Crystal  Symmetry  Case  Method  Result  expt.
Ga₄Sr  #139  Cd dopant on a Ga site (4-fold site), 12.5% Cd  r2SCAN  density of states within about 0.4 eV of the Fermi energy 0.245 states/eV per atom  -
NbTiO₄  #119  (100) face, 7.8 Å film  BLYP  work function 3.5 eV  -
B₂Al₂AsPSb₂  #160  -  PBEsol  orientationally averaged effective hole mass (harmonic average) 0.237 mₑ  -
Ga₅NP₃As  #44  (100) face, 7.5 Å film  optB88-vdW  valence band maximum below the vacuum level 5.1 eV  -
Ga₃As₂PO₁₂  #5  -  PBEsol  transverse acoustic velocity vT in polycrystalline form 2.376 km/s; Debye temperature derived from elastic moduli 328.8 K  -
HfGe2SiO8  Cmmm  N substituting for O (next to 2 Ge and 1 Hf), 6.25% N  PBE  net magnetic moment of the simulation cell (spin only) 1 μB; maximum local spin moment 0.871 μB  -
SnGe₂Se₃  #8  (010) face, 4.0 Å film  PBEsol  EA 3.9 eV  -
Pt (platinum)  -  -  LDA  average volume per atom 15 Å3/atom  volume 15.09 Å³/atom (diffraction)